First-principles data

pyrochlore Y2Ti2O7 (space group Fd-3m), on the r2SCAN structure
functional: r2SCAN with its own U and V
calculated band gap: 4.68 eV

tetragonal C₂La (space group I4/mmm)
functional: r2SCAN0
volume: 17.0 Å³ per atom
expt.: volume = 16.95 Å³/atom (diffraction)

rock-salt INa
functional: BLYP
highest phonon at Γ with LO-TO splitting: 152 cm⁻¹
LO phonon at Γ: 152 cm⁻¹
expt.: zone-centre LO phonon = 21.8 meV (300 K)

ClCrO (space group Pmmn)
functional: HSEsol
elastic constant C33: 4.8 GPa
elastic constant C44: 2.1 GPa
elastic constant C66: 61.0 GPa

spinel MnO₄V₂
functional: r2SCAN+U
isotropic shear modulus: 59.2 GPa
isotropic Young's modulus: 160 GPa
isotropic Poisson's ratio: 0.348

tetragonal InSe₂Tl (space group I4/mcm), based on the r²SCAN-rVV10 crystal structure
functional: CAM-B3LYP
calculated least direct gap: 3.48 eV
expt.: smallest direct gap = 1.36 eV (TlSe type, single crystal, forbidden direct transition fit, optical absorption)

CsCl-type CoTi
functional: DFT (LDA)
energy of formation: -0.44 eV per atom
expt.: formation enthalpy = -82.6 kJ/mol (298 K, direct synthesis calorimetry)

CuLiO₄V (space group Imma)
functional: r2SCAN0
net moment: 0.14 μB per atom
expt.: saturation moment per atom = 0.1643 μB (single crystal, in a saturating field, along c, 1.3 K, pulsed-field magnetisation)

Gd₅Si₃ (space group P6₃/mcm)
functional: DFT-PBE
spin moment of Gd: 7.16 μB

orthorhombic EuMnO₃
functional: vdW-DF-cx
lattice constant a: 5.370 Å
lattice constant b: 7.587 Å
lattice constant c: 5.369 Å
expt.: a = 5.866, b = 7.448, c = 5.34 Å (diffraction, on the paper's own axes)

Ba₂CuO₆Te (space group C2/m)
functional: DFT-PBEsol
volume: 14.1 Å³ per atom
expt.: Ba2CuO6Te (I4/m): volume = 13.50 Å³/atom (diffraction)

hexagonal Laves phase Fe₂Sc (space group P6₃/mmc)
functional: r2SCAN+D3
volume: 14.3 Å³ per atom
expt.: Fe2Sc (Fd-3m): volume = 14.53 Å³/atom (diffraction)

spinel MnCr2S4 (space group Fd-3m)
functional: SCAN
spin moment of Mn: 4.09 μB
spin moment of Cr: 2.61 μB
expt.: ordered moment = 4.7 μB (powder, for Mn, 4.2 K, neutron diffraction), ordered moment = 3 μB (powder, for Cr, 4.2 K, neutron diffraction)

orthorhombic PdSe2 (space group Pbca), on the r2SCAN structure
functional: G₀W₀@r2SCAN
calculated least direct gap: 1.38 eV

alpha-CCuNS
functional: vdW-DF3-opt2
energy of formation: 0.15 eV per atom

C15 HfV2 (space group Fd-3m)
functional: DFT (LDA)
longitudinal speed of sound: 4.20 km/s
transverse speed of sound: 0.957 km/s
Debye temperature: 131 K
expt.: Debye temperature = 187 K (Laves phase, calorimetric)

GeRu₂Ti (space group Fm-3m)
functional: PET-MAD (a learned potential that was trained on r2SCAN), at its own relaxed structure and not DFT's
volume: 13.8 Å³ per atom

calcite-type BFeO₃
functional: PBE+U
spin moment of Fe: 3.96 μB
expt.: ordered moment = 4.7 μB (for Fe, at 77 K)

orthorhombic N₂SiZn (space group Pna2₁)
functional: DFT-PBE
volume: 10.6 Å³ per atom

Ga₂MgS₄ (space group C2/c)
functional: r2SCAN+rVV10
lattice constant a: 12.732 Å
lattice constant b: 22.542 Å
lattice constant c: 6.387 Å
cell angle β: 108.67 degrees

CeSi (space group Pnma)
functional: optB88-vdW
energy of formation: -0.60 eV per atom

rock-salt YN (space group Fm-3m)
functional: B3LYP
volume: 14.9 Å³ per atom
expt.: volume = 14.65 Å³/atom (diffraction)

AlO₈Te₂V (space group P2₁/c), based on the r²SCAN-rVV10 crystal structure
functional: TASK
calculated band gap: 3.27 eV
expt.: band gap = 2.9 eV (UV-vis diffuse reflectance)

AsK₃Nb₂Se₁₁ (space group Cc), based on the r²SCAN-rVV10 crystal structure
functional: G₀W₀@r2SCAN
calculated band gap: 2.27 eV

Cd₄I₃P₂ (space group Pbca)
functional: RPBE
calculated least direct gap: 1.36 eV

zinc-blende AlN
functional: OFR2
remark: without LO-TO splitting
top optical phonon: 654 cm⁻¹
expt.: AlN (F-43m): highest zone-centre phonon = 646 cm⁻¹ (film, infrared spectroscopic ellipsometry)

BaSO4 (space group Pnma)
functional: DFT-HSE06
remark: of the electrons alone, at long wavelengths
refractive index: 1.62
birefringence: 0.0131
expt.: refractive index = 1.637 (barite, at 589 nm, mean index), size of the birefringence = 0.012 (baryte, single crystal, at 589 nm)

Bi2Ge3O9 (space group P63/m)
functional: r2SCAN+rVV10
lattice constant a: 6.953 Å
lattice constant c: 9.804 Å
expt.: a = 7.006, c = 9.786 Å (diffraction)

alpha-SeSn (space group Pnma)
functional: rev-vdW-DF2
elastic constant C33: 37.9 GPa
elastic constant C44: 36.8 GPa
elastic constant C66: 14.4 GPa

rhombohedral Bi₂Te₃
functional: vdW-DF3-opt2
remark: without LO-TO splitting
top optical phonon: 138 cm⁻¹
expt.: highest zone-centre phonon = 134 cm⁻¹ (single crystal, 298 K, A1g Raman mode, bulk, Raman spectroscopy)

EuGeLi₂S₄ (space group I-42m)
functional: DFT-r2SCAN
volume: 20.5 Å³ per atom

CsO₁₂Se₂Ta₃ (space group P-3m1)
functional: DFT-PBE
calculated least direct gap: 2.63 eV